Computed values

crystal, space group, system, method, remark, result, expt.
InSb₃Se₂Te₄, "R3m, No. 160", -, SevenNet-0+D3(BJ) (machine-learned potential), -, VRH shear modulus G 8.87 GPa; Hill-averaged Young's modulus 24.91 GPa; elastic stiffness coefficient c11 58.02 GPa; elastic stiffness coefficient c12 41.78 GPa; elastic stiffness coefficient c13 34.72 GPa; elastic stiffness coefficient c33 51.98 GPa, -
PdNiZnAg, "Cm, No. 8", -, SevenNet-l3i5 (machine-learned potential), -, VRH shear modulus G 36.98 GPa; Hill-averaged Young's modulus 101.2 GPa; ν_VRH 0.369; longitudinal sound speed in the polycrystalline material 4.309 km/s; transverse sound velocity v_t of the polycrystalline aggregate 1.965 km/s; Debye temperature derived from elastic moduli 269.4 K, -
Sn₅Si₃, "P4̄3m, No. 215", fixed Sn₅Ge₃ cell, LDA, -, VRH shear modulus G 36.00 GPa; Hill-averaged Young's modulus 86.54 GPa; elastic stiffness coefficient c11 84.66 GPa; elastic stiffness coefficient c12 30.26 GPa; elastic stiffness coefficient c44 43.43 GPa; ν_VRH 0.202, -
cubic Li₃Bi, -, -, rVV10, -, VRH shear modulus G 20.66 GPa; Hill-averaged Young's modulus 49.91 GPa; elastic stiffness coefficient c11 38.53 GPa; elastic stiffness coefficient c12 23.45 GPa; elastic stiffness coefficient c44 39.43 GPa, -
InGa₂Al₃N₆, "P31m, No. 157", -, r²SCAN, -, VRH shear modulus G 108.0 GPa; Hill-averaged Young's modulus 273.1 GPa; elastic stiffness coefficient c11 349.0 GPa; elastic stiffness coefficient c12 131.0 GPa; elastic stiffness coefficient c13 100.9 GPa, -
rock-salt ZrN, -, -, PET-MAD-S 1.6 (machine-learned potential), -, VRH shear modulus G 132.2 GPa; Hill-averaged Young's modulus 327.6 GPa; elastic stiffness coefficient c11 477.9 GPa; elastic stiffness coefficient c12 75.13 GPa; elastic stiffness coefficient c44 99.06 GPa; ν_VRH 0.239, "shear modulus 153 GPa (rock salt, average shear modulus), Young's modulus 510 GPa (fcc), C11 471 GPa (295 K, neutron scattering), C12 88 GPa (rock salt), C44 138 GPa (rock salt), Poisson's ratio 0.25"
ScInO₃, "Cm, No. 8", -, MACE-MPA-0 (machine-learned potential), -, VRH shear modulus G 40.19 GPa; Hill-averaged Young's modulus 109.8 GPa; ν_VRH 0.365; longitudinal sound speed in the polycrystalline material 5.974 km/s; transverse sound velocity v_t of the polycrystalline aggregate 2.750 km/s; Debye temperature derived from elastic moduli 392.5 K, -
Al2TeSe, R3m, -, PET-OMAD-S+D3(BJ) (machine-learned potential), -, VRH shear modulus G 18.65 GPa; Hill-averaged Young's modulus 47.37 GPa; elastic stiffness coefficient c11 82.41 GPa; elastic stiffness coefficient c12 23.82 GPa; elastic stiffness coefficient c13 13.43 GPa; elastic stiffness coefficient c33 52.78 GPa, -
WCo₃Si₈, "Cmmm, No. 65", -, PET-OMat-S (machine-learned potential), -, VRH shear modulus G 29.89 GPa; Hill-averaged Young's modulus 84.15 GPa, -
Ba₂TiRuO₆, "P4/mmm, No. 123", -, SevenNet-0 (machine-learned potential), -, VRH shear modulus G 74.63 GPa; Hill-averaged Young's modulus 191.9 GPa; elastic stiffness coefficient c11 263.1 GPa; elastic stiffness coefficient c12 94.31 GPa; elastic stiffness coefficient c13 104.5 GPa; elastic stiffness coefficient c33 213.1 GPa, -
H₁₂CrAs₄Cl₂I, "C2/m, No. 12", -, PET-OMat-S (machine-learned potential), doubtful: it relaxed to a cell whose proportions differ from the given one's by over 8%, VRH shear modulus G 1.76 GPa; Hill-averaged Young's modulus 4.80 GPa; ν_VRH 0.365; longitudinal sound speed in the polycrystalline material 1.955 km/s; transverse sound velocity v_t of the polycrystalline aggregate 0.901 km/s; Debye temperature derived from elastic moduli 108.7 K, -
Sn₄SeSTe₂, "P2/m, No. 10", fixed Pb₄SeSTe₂ cell, PBEsol, -, VRH shear modulus G 26.30 GPa; Hill-averaged Young's modulus 63.79 GPa; ν_VRH 0.213; longitudinal sound speed in the polycrystalline material 3.524 km/s; transverse sound velocity v_t of the polycrystalline aggregate 2.129 km/s; Debye temperature derived from elastic moduli 225.3 K, -
NaGa2, I4/mmm, -, MACE-MPA-0 (machine-learned potential), doubtful: it relaxed to a cell whose proportions differ from the given one's by over 8%, VRH shear modulus G 9.59 GPa; Hill-averaged Young's modulus 25.67 GPa; elastic stiffness coefficient c11 31.10 GPa; elastic stiffness coefficient c12 20.16 GPa; elastic stiffness coefficient c13 24.27 GPa; elastic stiffness coefficient c33 47.40 GPa, -
InGa₃Sb₄, "R3m, No. 160", -, MACE-MPA-0 (machine-learned potential), -, VRH shear modulus G 22.83 GPa; Hill-averaged Young's modulus 58.82 GPa; elastic stiffness coefficient c11 82.50 GPa; elastic stiffness coefficient c12 30.15 GPa; elastic stiffness coefficient c13 25.20 GPa; elastic stiffness coefficient c33 90.75 GPa, -
Zn₂SSe, "P4/mmm, No. 123", -, SevenNet-l3i5 (machine-learned potential), -, VRH shear modulus G 32.24 GPa; Hill-averaged Young's modulus 85.20 GPa; elastic stiffness coefficient c11 127.4 GPa; elastic stiffness coefficient c12 45.54 GPa; elastic stiffness coefficient c13 64.46 GPa; elastic stiffness coefficient c33 111.2 GPa, -
Ba2AlTaO6, P4/mmm, -, PET-OMat-S (machine-learned potential), -, VRH shear modulus G 100.5 GPa; Hill-averaged Young's modulus 247.3 GPa; elastic stiffness coefficient c11 296.7 GPa; elastic stiffness coefficient c12 94.79 GPa; elastic stiffness coefficient c13 104.4 GPa; elastic stiffness coefficient c33 196.0 GPa, -
NbIr₆Ge₆, "P6/mmm, No. 191", -, MACE-MPA-0 (machine-learned potential), -, VRH shear modulus G 53.95 GPa; Hill-averaged Young's modulus 150.3 GPa; elastic stiffness coefficient c11 342.8 GPa; elastic stiffness coefficient c12 186.8 GPa; elastic stiffness coefficient c13 160.1 GPa; elastic stiffness coefficient c33 419.6 GPa, -
Mg₃ZnO₄, "P4/mmm, No. 123", -, PBE+D3(BJ), -, VRH shear modulus G 115.4 GPa; Hill-averaged Young's modulus 279.4 GPa; total energy with respect to the Pm3̄m structure 1.35 meV/atom, -
NaNbO₂, "P3m1, No. 156", -, MACE-MPA-0 (machine-learned potential), doubtful: it relaxed to a cell whose proportions differ from the given one's by over 8%, VRH shear modulus G 39.04 GPa; Hill-averaged Young's modulus 105.5 GPa; elastic stiffness coefficient c11 193.9 GPa; elastic stiffness coefficient c12 92.56 GPa; elastic stiffness coefficient c13 77.19 GPa; elastic stiffness coefficient c33 187.2 GPa, -
Ca₃HgO₄, "P4/mmm, No. 123", -, PBEsol, -, VRH shear modulus G 60.99 GPa; Hill-averaged Young's modulus 156.1 GPa; elastic stiffness coefficient c11 201.5 GPa; elastic stiffness coefficient c12 75.01 GPa; elastic stiffness coefficient c13 76.23 GPa, -
Pb₂CdS₃, "P3̄m1, No. 164", -, RPBE, -, VRH shear modulus G 23.36 GPa; Hill-averaged Young's modulus 61.26 GPa; elastic stiffness coefficient c11 80.75 GPa; elastic stiffness coefficient c12 41.05 GPa; elastic stiffness coefficient c13 39.59 GPa, -
Hg₂Zn₂S₃Se, "P3m1, No. 156", -, SevenNet-l3i5 (machine-learned potential), -, VRH shear modulus G 16.61 GPa; Hill-averaged Young's modulus 45.05 GPa; elastic stiffness coefficient c11 69.70 GPa; elastic stiffness coefficient c12 41.92 GPa; elastic stiffness coefficient c13 37.22 GPa; elastic stiffness coefficient c33 103.7 GPa, -
Pt₂HgTe₃, "P3̄m1, No. 164", -, MACE-MPA-0 (machine-learned potential), -, VRH shear modulus G 10.00 GPa; Hill-averaged Young's modulus 28.17 GPa; elastic stiffness coefficient c11 95.70 GPa; elastic stiffness coefficient c12 48.96 GPa; elastic stiffness coefficient c13 36.49 GPa; elastic stiffness coefficient c33 53.19 GPa, -
PdPtGe₂, "Pmc2₁, No. 26", -, MACE-MPA-0 (machine-learned potential), -, VRH shear modulus G 42.24 GPa; Hill-averaged Young's modulus 114.2 GPa; total energy with respect to the P4mm structure -95.60 meV/atom, -
ZrTa3Si4, Pmmm, -, PET-OMat-S (machine-learned potential), -, VRH shear modulus G 67.52 GPa; Hill-averaged Young's modulus 176.8 GPa; ν_VRH 0.309; longitudinal sound speed in the polycrystalline material 5.093 km/s; transverse sound velocity v_t of the polycrystalline aggregate 2.675 km/s; Debye temperature derived from elastic moduli 350.4 K, -
Cs₄ClBr₃, "Cmmm, No. 65", -, PET-MAD-S 1.6 (machine-learned potential), -, VRH shear modulus G 9.84 GPa; Hill-averaged Young's modulus 24.02 GPa, -
GaB₂As₂Sb, "P3m1, No. 156", -, PET-OMAD-S (machine-learned potential), -, VRH shear modulus G 56.42 GPa; Hill-averaged Young's modulus 140.2 GPa; elastic stiffness coefficient c11 165.6 GPa; elastic stiffness coefficient c12 52.20 GPa; elastic stiffness coefficient c13 44.19 GPa; elastic stiffness coefficient c33 205.9 GPa, -
SnGeC₄, "P3m1, No. 156", -, PET-MAD-S 1.6 (machine-learned potential), doubtful: the cell is unstable against strain in DFT, VRH shear modulus G 85.75 GPa; Hill-averaged Young's modulus 220.8 GPa; elastic stiffness coefficient c11 250.7 GPa; elastic stiffness coefficient c12 143.7 GPa; elastic stiffness coefficient c13 78.13 GPa; elastic stiffness coefficient c33 484.8 GPa, -
CuCrAsI, "R3m, No. 160", -, PET-OMat-S (machine-learned potential), -, VRH shear modulus G 17.64 GPa; Hill-averaged Young's modulus 47.45 GPa; elastic stiffness coefficient c11 74.67 GPa; elastic stiffness coefficient c12 33.72 GPa; elastic stiffness coefficient c13 42.81 GPa; elastic stiffness coefficient c33 70.65 GPa, -
CsBaClBr₂, "P4/mmm, No. 123", -, MACE-MPA-0+D3(BJ) (machine-learned potential), -, VRH shear modulus G 6.81 GPa; Hill-averaged Young's modulus 17.90 GPa; elastic stiffness coefficient c11 41.86 GPa; elastic stiffness coefficient c12 2.08 GPa; elastic stiffness coefficient c13 2.29 GPa; elastic stiffness coefficient c33 47.34 GPa, -
cubic perovskite SrTiO₃, -, -, RPBE, -, VRH shear modulus G 103.1 GPa; Hill-averaged Young's modulus 251.8 GPa; elastic stiffness coefficient c11 282.4 GPa; elastic stiffness coefficient c12 85.02 GPa; elastic stiffness coefficient c44 106.1 GPa, "shear modulus 117 GPa (cubic perovskite), Young's modulus 285 GPa, C11 315.6 GPa (single crystal, 300 K), C12 102 GPa (cubic, single crystal, 298 K), C44 123 GPa (cubic, single crystal)"
Mg2TiSnO6, R3, -, MACE-MPA-0 (machine-learned potential), -, VRH shear modulus G 75.29 GPa; Hill-averaged Young's modulus 194.1 GPa; elastic stiffness coefficient c11 286.7 GPa; elastic stiffness coefficient c12 124.5 GPa; elastic stiffness coefficient c13 83.01 GPa; elastic stiffness coefficient c33 239.1 GPa, -